Compound & Space group & Case & Method & Remark & Calculated energy band gap [eV] & experiment \\
\hline
ordered K3Ta0.5Nb0.5Se8 & No. 5 & (001)-plane biaxial strain: -2% & HSE06@PBE & - & 1.57 & - \\
Sr2H3I & No. 164 & under uniaxial strain of +2% in the [1-100] direction & HSE06@PBE & - & 3.03 & - \\
Ta5SbAs3 & No. 8 & (001) plane strained biaxially by +2%, remaining dimensions unchanged & DFT-PBE & - & 0.00 & - \\
ZnMg2O3 & No. 164 & - & r²SCAN+D4 & - & 3.95 & - \\
zinc monoselenide (ZnSe) & - & - & LDA (VWN) & - & 1.10 & band gap 2.7 eV (bulk) \\
TlScS2 & No. 194 & - & GW (G0W0 from PBEsol) & - & 1.51 & band gap 1.51 eV (optical) \\
cubic perovskite KZnF3 & Pm-3m & -0.8% uniaxial strain along [001] & GW (G0W0 from PBE) & doubtful: the step to a band edge, which was taken from another method's bands, may not hold here & 7.05 & - \\
ordered In0.375Al0.625Sb & No. 8 & - & DFT (r2SCAN) & - & 1.17 & - \\